First-principles data

HSE06@PBE predicts that ordered InGa₀.₅Al₀.₅O₃ (R3, No. 146) (+1% (11-20) biaxial strain) has a calculated band gap of 3.65 eV. DFT-PBE predicts that Be2 C2 Ta1 V1 (P-6m2, No. 187) (+0.75% (10-10) biaxial strain) has an average volume per atom of 8.8 A^3/atom. DFT-PBE gives Ta3Sn (Pm-3n) (remark: doubtful: it includes the strain energy of another functional's geometry) a formation enthalpy of 0.04 eV/atom. WC predicts that theta-Al₂O₃ has an electron band mass of 0.36 m0. PET-OMat-S (machine-learned potential) gives B1 ZrN (ε_[111] = +1%, uniaxial) (remark: without LO-TO splitting) a maximum zone-center phonon frequency (no LO-TO splitting) of 460 1/cm. DFT-PBE predicts that Hf1 O6 Pb2 Sn1 (P4/mmm, No. 123) has an average volume per atom of 14.2 A^3/atom. GFN1-xTB (tight binding) predicts that rutile TiO2 (P42/mnm) (-2% uniaxial strain along [100]) has a strain energy per atom of 1.591 meV/atom and a uniaxial stress (+ tensile, − compressive) of -2.737 GPa. Measurements on GaSb (F-43m) find a microindentation hardness of 4.48 GPa, a longitudinal speed of sound of 4.3 km/s, a transverse speed of sound of 2.52 km/s and a Debye temperature of 265 K. DFT (LDA) predicts that zinc-blende GaSb (F-43m, No. 216) has an empirical-model Hv of 5.039 GPa, a polycrystalline longitudinal elastic wave velocity v_l of 4.186 km/s, an isotropic aggregate V_S of 2.414 km/s and a Debye temperature from elastic wave velocities of 263.5 K. PBE+D4 predicts that B1 LiCl (+4.5% (110) biaxial strain) (remark: doubtful) has a hole eff. mass (directional harmonic avg.) of 1.157 m0. DFT-PBEsol gives a 2D form of Mo1 Se2 (using the NbSe₂ cell parameters) a calculated E_g^dir of 1.148 eV. Experimentally, La1 O3 Sc1 (Pnma) has a band gap of 6.0 eV (onset of optical conductivity). hybrid DFT (HSE06) gives La1 O3 Sc1 (P3m1, No. 156) a calculated E_g^dir of 5.297 eV. DFT-PBEsol gives MgHfTa2O8 (P2) a bulk modulus B_0 of 172 GPa. HSEsol predicts that a 2D form of ordered Mo₀.₂₅W₀.₇₅S₂ has a calculated band gap of 2.38 eV. DFT (r2SCAN) predicts that Cu1 O4 V1 (Imma, No. 74) (ε_[001] = +2%, uniaxial) has an average volume per atom of 11.0 A^3/atom. MACE-MPA-0 (machine-learned potential) predicts that Al3 La1 O12 Sr3 Ta1 (Amm2, No. 38) (ε_[100] = -1.6%, uniaxial) has an average volume per atom of 11.7 A^3/atom. TPSS gives Cu1 Sn2 (I4/mmm, No. 139) an average volume per atom of 21.2 A^3/atom. DFT-PBEsol gives Ag1 I1 O6 Sr2 (Fm-3m, No. 225) (remark: doubtful) a Hill shear modulus of 23.47 GPa, a Hill Young's modulus E_H of 65.78 GPa, an elastic stiffness coefficient c11 of 170.2 GPa, an elastic stiffness coefficient c12 of 82.14 GPa, an elastic stiffness coefficient c44 of 14.97 GPa and a Poisson's ratio (Voigt–Reuss–Hill average) of 0.402. PET-MAD-S 1.6+D3(BJ) (machine-learned potential) predicts that SnGeF8 (C2/m) has a lowest optical phonon frequency at Γ (imaginary shown as negative) of -165.4 1/cm. GFN1-xTB (tight binding) predicts that Pt1 Ru9 (P-6m2, No. 187) (-1.5% (10-10) biaxial strain) has a strain energy per atom of 7.622 meV/atom and a mean biaxial stress (tension positive) of -6.006 GPa. DFT (r2SCAN) predicts that Ge1 O2 Zn1 (P4/nmm, No. 129) has a formation enthalpy of -1.10 eV/atom. WC predicts that Ni1 Si4 Zr1 (Amm2, No. 38) (pressurized to 4 GPa) has an average volume per atom of 13.9 A^3/atom. DFT (r2SCAN) predicts that Zr4Nb2CN5 (P-3m1) has a ρ_calc of 7.479 g/cm^3, a mean NN distance of 2.242 Å, a unit cell dimension a of 3.129 Å, a unit cell dimension c of 16.57 Å and a mean distance d_avg of the 6 nearest atoms from the Zr site of 2.297 Å. DFT-PBEsol predicts that Cs2NaAuCl6 (I4/mmm) (+1.2% biaxial strain in the (110) plane) has a calculated band gap of 0.97 eV. DFT-PBE gives B5 Ga1 N5 P1 (P3m1, No. 156) (+2.4% (0001) biaxial strain) a unit cell dimension a of 2.846 Å, a unit cell dimension c of 13.90 Å, a ρ_calc of 3.826 g/cm^3, a mean NN distance of 1.631 Å, a minimum first-shell coordination distance d_min of P of 1.834 Å and a maximum first-shell bond length around phosphorus of 1.969 Å.